First-principles data

* B2 PdCu (space group Pm-3m): HSE06 heat of formation -0.22 eV atom⁻¹ [observed: formation enthalpy -25.3 kJ/mol]
* SrO (strontium oxide) (space group P6$_{3}$/mmc, #194), wurtzite-type initial configuration: r²SCAN heat of formation -2.89 eV atom⁻¹ [observed: SrO (Fm-3m): formation enthalpy -141.1 kcal/mol (298 K)]
* Re-Ag compound Re$_{3}$Ag (space group Cmmm, #65): PBEsol heat of formation 0.46 eV atom⁻¹
* Na$_{3}$TaS$_{4}$ (sodium tantalum sulfide) (space group I$\bar{4}$2m, #121): r²SCAN+D3(BJ)-ATM heat of formation -1.36 eV atom⁻¹
* Mg-Ni-Pd compound Mg$_{2}$NiPd (space group Fm$\bar{3}$m, #225): r²SCAN heat of formation -0.38 eV atom⁻¹
* CeSnO$_{4}$ (cerium tin oxide) (space group P4/mmm, #123), 1:1 superlattice: r²SCAN heat of formation -2.53 eV atom⁻¹
* Pb4Hg2S3Se3 (space group C2/m): HSE06 heat of formation -0.39 eV atom⁻¹
* YCuOTe (space group P4/nmm): PBEsol heat of formation -1.87 eV atom⁻¹